DFT results

PBEsol run on Al8C3Si3 (space group C2/m) finished: mean atomic volume = 15.5 Å^3/atom
PBE run on Ti2MnFe (space group P4/mmm) (remark: without LO-TO splitting) finished: highest optical phonon frequency at Γ = 341 cm^-1
PBE run on RuScB (space group P-62m, #189) (remark: doubtful: it includes the strain energy of another functional's geometry) finished: ΔEf = -0.51 eV atom⁻¹
r2SCAN run on MoN (space group P63/mmc, #194), -2.4% isotropic strain within the (0001) plane finished: minimum optical phonon frequency ω_min at the Γ point (imaginary modes negative) = 118.7 cm^-1
HSE06@PBE run on KI (space group Pm-3m) finished: calculated direct band gap = 4.482 eV; vs observed: KI (Fm-3m): band gap = 6.3 eV (direct)
PBE run on B2 HfRu (space group Pm-3m) finished: density = 13.63 g/cm3, average nearest-neighbor distance = 2.807 Å, unit cell dimension a = 3.241 Å, ⟨d⟩ from the Hf site to its 8 NNs = 2.807 Å; vs observed: a = 3.225 Å (diffraction)
r2SCAN run on GaBP2 (space group P-4m2) (remark: doubtful: it includes the strain energy of another functional's geometry) finished: ΔEf = -0.27 eV atom⁻¹
PET-OMAD-S (machine-learned potential) run on NbN (space group Fm-3m, #225), pressurized to 3 GPa finished: mean atomic volume = 10.4 Å^3/atom; vs observed: NbN (Fm-3m) at ambient pressure: volume = 10.50 Å³/atom (diffraction)
GFN1-xTB (tight binding) run on AlGaInP3 (space group P3m1, #156) finished: polycrystalline shear modulus in the Voigt-Reuss-Hill approximation = 33.24 GPa, polycrystalline Young's modulus (Hill) = 86.28 GPa, C11 = 119.6 GPa, C12 = 48.36 GPa, C13 = 42.34 GPa, C33 = 135.9 GPa
HSE06+D3(BJ) run on alpha-quartz SiO2 (space group P3221, #154) finished: calculated E_gap = 7.69 eV; vs observed: band gap = 9.0 eV (quartz, approximate)
PBE run on pyrochlore AgTaO3 (space group Fd-3m), +2.4% biaxial strain in the (110) plane, other dimensions held finished: E(ε) − E(0) = 14.89 meV/atom, average in-plane stress (tensile positive) = 6.457 GPa
PBEsol run on CuLi3B4C4 (space group P2/m, #10), -1.5% axial strain in the [001] direction (remark: doubtful: the k-points may have missed a band edge, or a crossing of bands) finished: calculated E_gap = 0.17 eV
PBE0@PBE run on Pb2SbPO6 (space group Fm-3m, #225) finished: calculated E_gap = 3.59 eV
PBEsol run on AlGe2TaO6 (space group Fm-3m, #225), pressurized to 6 GPa finished: mean atomic volume = 10.9 Å^3/atom
PBEsol run on SrCN2 (space group R-3m), on the lattice of CaCN2 finished: calculated E_gap = 3.51 eV
EAM (force field) run on Ni5PtFe2 (space group P4/mmm, #123) finished: bulk modulus B = 174 GPa
PBEsol run on Heusler AlMn2V (space group Fm-3m, #225) (remark: doubtful) finished: C12 = 152.0 GPa, C44 = 132.4 GPa, highest spin magnetic moment among all atomic sites = 1.288 μ_B, νH = 0.275, speed of sound (longitudinal, polycrystalline) = 7.331 km/s, transverse acoustic velocity vT in polycrystalline form = 4.085 km/s; vs observed: ordered moment = 1.5 μB (for Mn, give or take 0.3, by neutron diffraction)
PBEsol run on rammelsbergite (NiAs2) finished: unit cell dimension a = 4.724 Å, lattice parameter b = 5.752 Å, lattice constant c = 3.535 Å, density = 7.209 g/cm3, average nearest-neighbor distance = 2.330 Å; vs observed: a = 4.758, b = 5.795, c = 3.545 Å (powder, on the paper's own axes), density = 7.091 g/cm³ (rammelsbergite, calculated from cell, X-ray)
PET-OMAD-S (machine-learned potential) run on Al4N2AsSb (space group P-42m) finished: mean atomic volume = 16.5 Å^3/atom
rVV10 run on ScGe2SbS5 (space group P3m1, #156) finished: mean atomic volume = 22.2 Å^3/atom
SevenNet-0 (machine-learned potential) run on PtRuMn6N2 (space group P4/mmm, #123), -1% isotropic strain within the (110) plane finished: mean atomic volume = 11.2 Å^3/atom
PBEsol run on Ni2Ge (space group P63/mmc, #194) finished: N(E) within ~0.2 eV of EF = 0.592 states/eV per atom
PBE+D3(BJ) run on SnAl2ZnO6 (space group P-3m1, #164), under biaxial strain of +2% in the (0001) plane, other dimensions fixed (remark: without LO-TO splitting) finished: highest optical phonon frequency at Γ = 834 cm^-1
revPBE+D3(BJ) run on Cd2SSe (space group Cm, #8), Cm ordering, 50% unlike pairs finished: energy measured from that of the Cm ordering with an unlike-pair fraction of 44% = -1.062 meV/atom